[GGA-PBEsol] HgSiNSb [P3m1]: computed band gap Eg = 0.00 eV
[GGA-PBEsol] ZrSe₂ [P2₁/c]: computed band gap Eg = 0.16 eV; vs experiment: ZrSe2 (1T, P-3m1): band gap = 1.1 eV
[HSE06@PBE] GaInO₃ [Cm], -1.6% uniaxial strain along [001]: computed band gap Eg = 2.79 eV; vs experiment: unstrained GaInO3 (β-Ga2O3 type, C2/m): band gap = 3.3 eV (approximate)
[SCAN] t-ZrO₂: computed band gap Eg = 4.67 eV; vs experiment: band gap = 5.8 eV (tetragonal)
[GFN1-xTB (tight binding)] W2ZrS6 [P3m1], -1.5% biaxial strain in the (0001) plane: computed band gap Eg = 0.00 eV
[GGA-PBE] InLa₂ [P6₃/mmc], on the lattice of Gd2In: computed band gap Eg = 0.00 eV
[GGA-PBE] delafossite LaCuO₂: computed band gap Eg = 2.48 eV
[MS2] Sn3GeO8 [C2/m]: computed band gap Eg = 1.26 eV
[GGA-PBEsol] HfSiC₂ [P3m1]: computed band gap Eg = 0.35 eV
[GGA-PBE] Mn₂Na₂PAs [P4mm], no spin: computed band gap Eg = 0.00 eV
[HSE03] Sn2ScTaO6 [P4/mmm]: computed band gap Eg = 2.24 eV
[PBE+rVV10L] Pt₄GeSi₃ [Pm], +0.5% biaxial strain in the (010) plane: computed band gap Eg = 0.00 eV
[HSE06@PBE] NbAlO₄ [P2₁/c]: computed band gap Eg = 3.61 eV
[revTPSS] BVSi₂ [R3m]: computed band gap Eg = 0.00 eV
[GGA-PBE] Cu₂Li₂NCl [Immm], +1.5% biaxial strain in the (010) plane, other dimensions held: computed band gap Eg = 1.81 eV
[r²SCAN] PbSnGe₂ [Pmn2₁]: computed band gap Eg = 0.00 eV
[GGA-PBEsol] BVC₂ [R3m]: computed band gap Eg = 0.00 eV
[GGA-PBEsol] Cd5Se2Te3 [I-4m2], at 2 GPa: computed band gap Eg = 0.68 eV; vs experiment: CdSe0.4Te0.6 (alloy) at ambient pressure: band gap = 1.32 eV (minimum of gap versus composition)
[SCAN] Li3Pb [Fm-3m]: computed band gap Eg = 0.00 eV
[GFN1-xTB (tight binding)] AlB3N4 [Imm2], at 4 GPa: computed band gap Eg = 0.37 eV
[GGA-PBEsol] MoAl2 [I41/amd], +1% biaxial strain in the (001) plane: computed band gap Eg = 0.00 eV; vs experiment: unstrained MoAl2 (phase not stated): band gap = 0 eV (metallic, no gap)
[GGA-PBEsol] MoTi₃Si₄ [Pm], +3% uniaxial strain along [010], other dimensions held: computed band gap Eg = 0.00 eV
[HSE06@PBE] Mg₂KRbF₆ [P4/mmm], -2.4% biaxial strain in the (001) plane: computed band gap Eg = 9.80 eV
[WC] NiAs-type CrTe, -1% uniaxial strain along [11-20]: computed band gap Eg = 0.00 eV; vs experiment: unstrained CrTe (B8_1 (NiAs type), P63/mmc): band gap = 0 eV (metallic, no gap)
[r²SCAN+rVV10] TaWRe₂Te₈ [Pm]: computed band gap Eg = 0.00 eV
[GGA-PBE] 2H-SiC [P6₃mc], +3% biaxial strain in the (0001) plane, other dimensions held: computed band gap Eg = 2.39 eV; vs experiment: unstrained SiC (2H, P63mc): band gap = 3.3 eV (298 K, indirect, approximate)
[GGA-PBE] Ge₃C₅ [P-43m]: computed band gap Eg = 1.01 eV
[WC] ScGa2AlO6 [R3]: computed band gap Eg = 3.66 eV
[HSE] Ga3AlO6 [Cm]: computed band gap Eg = 4.63 eV; vs experiment: Al0.5Ga1.5O3 (alloy, monoclinic beta, C2/m): band gap = 5.15 eV (film, XPS energy loss onset)
[GGA-PBE] rutile SnO₂, +3% uniaxial strain along [001]: computed band gap Eg = 0.76 eV; vs experiment: unstrained SnO2 (rutile, P42/mnm): band gap = 3.8 eV (powder, UV-vis-NIR diffuse reflectance)
[LDA] BiSbI₆, two-dimensional (2D) nanosheet, +2% uniaxial strain along a shortest lattice vector, other dimensions held: computed band gap Eg = 2.24 eV
[r²SCAN+D3(BJ)] WHfSe2Te2 [P-6m2], +1% uniaxial strain along [11-20]: computed band gap Eg = 0.00 eV